cubic perovskite PbHfO3, pressurized to 2 GPa by CHGNet 0.3.0 (machine-learned potential) -> cell volume per atom 14.2 A^3/atom; vs experimental value: PbHfO3 (Pbam) at ambient pressure: volume = 14.12 Å³/atom (diffraction)
cobalt zirconium silicide Co2ZrSi2 in I4/mmm by DFT (PBEsol) -> length of lattice vector a 3.709 Å, cell parameter along the c axis 9.604 Å, mass per unit volume 6.666 g/cm³, average distance from each atom to its closest neighbor 2.355 Å, minimum distance from Zr to its nearest neighbors 2.872 Å, longest center-to-vertex distance in the Zr coordination polyhedron 3.034 Å
Si4C3Ge in P-43m by DFT (PBE) -> ΔH_f 0.21 eV per atom
CdHgS2 in R3m, -0.5% uniaxial strain along [11-20] by Stillinger-Weber (force field) (remark: without LO-TO splitting) -> ω_max(Γ) 371 1/cm
iron boride FeB2 in P6/mmm, +1.2% [0001] uniaxial strain by DFT (PBEsol) -> calculated E_g 0.00 eV
HfTiSi8C10 in Cm by DFT (PBE) -> calculated minimum direct band gap 1.027 eV
TiOF2 in P4/mmm, at 3 GPa by DFT (PBE) (remark: doubtful) -> hole eff. mass (directional harmonic avg.) 0.871 mₑ
Fe-Co-Pt-Ni compound Fe2Co2PtNi in P4mm, -1.2% (001) biaxial strain by DFT (PBE) -> net spin moment 1.67 μB per atom
Sn2SeTe3 in P3m1 by DFT (LDA) -> cell volume per atom 28.9 A^3/atom
PbO in Pmn21 by rev-vdW-DF2 -> longest center-to-vertex distance in the Pb coordination polyhedron 2.412 Å
PbCd5S2Se4 in Cm, +0.75% [010] uniaxial strain by DFT (PBEsol) -> cell volume per atom 28.5 A^3/atom
ScGaN2 in I41/amd by DFT (PBEsol) -> mass per unit volume 5.693 g/cm³, average distance from each atom to its closest neighbor 2.067 Å, length of lattice vector a 4.453 Å, cell parameter along the c axis 8.398 Å, shortest distance between gallium and a neighbouring atom 2.034 Å
yttrium gallium aluminum oxide Y2GaAlO6 in R3, in the Sc2GaAlO6 lattice by DFT (PBEsol) -> average distance from each atom to its closest neighbor 1.921 Å, Y-site bond length averaged over the 6 nearest neighbours 2.201 Å
CaBaHfZrO6 in Pm by DFT (PBEsol) -> conduction-band effective mass 0.64 mₑ
calcium titanium vanadium oxide Ca2TiVO6 in P4/mmm by PET-OMat-S (machine-learned potential) -> cell volume per atom 11.6 A^3/atom
InGaS2, sheet by PBEsol+D3 (remark: doubtful) -> ionization potential (IP) 6.37 eV
CrMoC2 in R-3m, -2% biaxial strain in the (0001) plane by DFT (PBE) -> calculated E_g 0.00 eV
manganese cobalt oxide Mn5CoO8 in C2/m by PBE+U -> cell volume per atom 11.5 A^3/atom
CdZn3Se2Te2 in P-4m2, in the CdZn3S2Te2 lattice by DFT (PBE) -> average distance from each atom to its closest neighbor 2.535 Å, Se-site bond length averaged over the 4 nearest neighbours 2.469 Å
Zr-Ta compound ZrTa2 in I4/mmm, +3% [001] uniaxial strain by EAM (force field) -> cell volume per atom 19.5 A^3/atom
Ge4SSe3 in Pm, -1% [100] uniaxial strain by r2SCAN+rVV10 -> longest center-to-vertex distance in the Ge coordination polyhedron 2.566 Å, mean ε_trans 0.249 %
ZnIn2S2Se2 in Cmm2 by HSEsol -> calculated minimum direct band gap 1.968 eV
spinel CoNi2S4, pressurized to 8 GPa by DFT (LDA) -> calculated E_g 0.00 eV; vs experimental value: CoNi2S4 (spinel, Fd-3m) at ambient pressure: band gap = 0 eV (metallic, no gap)
marcasite-type RuAs2 by RPBE -> cell volume per atom 17.5 A^3/atom; vs experimental value: volume = 16.61 Å³/atom (diffraction)